Computed values

hcp metallic silver [P6₃/mmc], (0001) surface plane, t_film = 14.5 Å
functional: PET-OMAD-S (machine-learned potential)
surface energy γ: 1.0 J m-2
lab value: Ag (Fm-3m): mean surface energy 1.14 J/m² (crystal-vapor)

In2TeSe [R3m], sheet, 2 layers
functional: PBE+D3(BJ)
computed minimum direct band gap: 0.864 eV

SbGe₂ [P2]
functional: r2SCAN
remark: doubtful: it includes the strain energy of another functional's geometry
formation energy: 0.3 eV/atom

Ru2Co3Rh [P3m1]
functional: PBEsol
remark: doubtful: the cell and its end members may not have kept one structure
enthalpy of mixing ΔH_mix from the P3̄m1 end members RuCo₂ and RuRh₂: 17.82 meV atom⁻¹

chalcopyrite copper aluminum selenide, substitutional chlorine impurity at the selenium site, 1 of 16 replaced
functional: PBEsol
substitutional energy: 1.3 eV

LiBiCl2Br2 [Cmmm], sheet, 3 layers
functional: MACE-MPA-0+D3(BJ) (machine-learned potential)
cleavage energy: 0.2 J m-2

Bi₃SbSe₂Te₄ [Cm], (010) surface plane, t_film = 4.3 Å
functional: PBEsol
computed minimum direct band gap: 1.352 eV

Al₂Se₃ (dialuminum triselenide) [Cc], (010) surface plane, t_film = 6.7 Å
functional: PBE0@PBE
ionisation energy: 6.8 eV

CuInTe₂ (copper indium ditelluride) [I4̄2d], (110) surface plane, t_film = 4.4 Å
functional: PBEsol
surface energy γ: 0.3 J m-2

B2 ruthenium monoaluminide, substitutional germanium impurity at the aluminum site, 1 of 16 replaced
functional: r2SCAN
density of electronic states g(E) within roughly 0.4 eV on either side of the Fermi level: 0.671 states/eV per atom

ZrSc₅GaTe₂ [Amm2]
functional: PET-OMat-S (machine-learned potential)
B_0: 74 GPa

HfZr₂N₃ [P3̄m1], (101̄0) surface plane, t_film = 8.3 Å
functional: PBEsol
surface energy γ: 2.9 J m-2

Co (cobalt metal), (001) thin film, ca. 9 Å thick, outermost cobalt exchanged for copper
functional: PBE
density of electronic states g(E) within roughly 0.2 eV on either side of the Fermi level: 0.986 states/eV per atom
spin polarization P close to the Fermi level: -67.41 %
largest single-site spin moment (m_max): 1.636 μB

Ca4Al6O13 [I-43m], F substituting for O (4-fold site), 1 in 26
functional: PBE
remark: doubtful
total spin magnetic moment of the cell: 0.406 μB
largest single-site spin moment (m_max): 0.006 μB

diamond cubic Si [Fd-3m]
functional: PET-MAD-S 1.6 (machine-learned potential)
VRH shear modulus G: 56.00 GPa
isotropic Young's modulus in the Voigt–Reuss–Hill (VRH) scheme: 138.2 GPa
second-order elastic constant C11: 141.3 GPa
second-order elastic constant C12: 59.34 GPa
second-order elastic constant C44: 69.02 GPa
ν_VRH: 0.234
lab value: shear modulus 66.2 GPa, Young's modulus 160 GPa (300 K, nominal value), C11 165.7 GPa (single crystal, 298 K, adiabatic), C12 65 GPa (cubic, single crystal), C44 79 GPa (A4 (diamond), single crystal), Poisson's ratio 0.279

TiWN [P3m1], (11-20) surface, 4.5 Å film
functional: PBE
work function φ: 3.4 eV

TaWMoP3 [P3m1], neutral W vacancy, 24-atom cell
functional: SCAN
density of electronic states g(E) within roughly 0.4 eV on either side of the Fermi level: 0.368 states/eV per atom

3R-LaCuO₂, (112̄0) surface plane, t_film = 3.9 Å
functional: HSE06
electron affinity (EA): 1.4 eV

CsRbPt3S4 [Fmm2], (110) surface, 11.0 Å film
functional: PBE
remark: doubtful: it includes the strain energy of another functional's geometry
surface energy γ: 0.8 J m-2

InGaN2 [R-3m], (11-20) surface, 7.8 Å film
functional: PBE
computed VBM–CBM gap: 0.0 eV
lab value: In0.5Ga0.5N (alloy, wurtzite, P63mc): band gap 1.75 eV (film, 295 K, optical absorption)

Ta3NbO10 [Pm]
functional: PBE
remark: doubtful: it includes the strain energy of another functional's geometry
formation energy: -2.8 eV/atom

β-trigermanium tetranitride [P6₃/m], (0001) surface plane, t_film = 4.6 Å
functional: WC
remark: doubtful: it includes the strain energy of another functional's geometry
surface energy γ: 2.2 J m-2

ZrPtS₂Se₂ [Pm], 2D sheet, 4-layer
functional: PBE0@PBE
remark: doubtful
electron affinity (EA): 4.4 eV

quartz-type beryllium difluoride [P3₁21], neutral vacancy on the fluorine sublattice, 27-atom simulation cell
functional: r2SCAN+rVV10
total spin magnetic moment of the cell: 1 μB
largest single-site spin moment (m_max): 0.049 μB

Zn₃S₂Se [Imm2]
functional: SevenNet-0 (machine-learned potential)
formation energy: -0.8 eV/atom

MnCoP [Pnma], (010) surface plane, t_film = 6.9 Å
functional: WC
magnetic moment: 1.0 Bohr magnetons per atom

LaYO₃ (lanthanum yttriate) [P2₁/m], (010) surface plane, t_film = 3.8 Å
functional: PBE0@PBE
computed minimum direct band gap: 5.569 eV

AlB₃N₄ [P4̄3m]
functional: PBE
remark: doubtful: it includes the strain energy of another functional's geometry
enthalpy of mixing ΔH_mix from the F4̄3m end members BN and AlN: 298.3 meV atom⁻¹

cubic antiperovskite Ca₃GeO
functional: MACE-MPA-0 (machine-learned potential)
polycrystalline P-wave velocity: 6.222 km/s
polycrystalline shear wave velocity: 3.818 km/s
Debye temperature Θ_D from the average sound velocity: 448.7 K

Tl₃VS₄ (thallium vanadium sulfide) [I4̄3m], substitutional nitrogen impurity at the sulfur site, 1 of 16 replaced
functional: PBEsol
lattice parameter a: 7.368 Å
average distance from the dopant site to its nearest neighbor: 1.648 Å
ΔV/V (per-atom volumes): -2.717 %

WNbSe₂Te₂ [P3m1], neutral tungsten on the niobium site, 24-atom supercell, referenced to the pure elements
functional: PBE+D3(BJ)
formation energy: 0.9 eV

LaSi₂TaO₈ [I4̄m2], (100) surface plane, t_film = 6.9 Å
functional: PBE
electron affinity (EA): 4.0 eV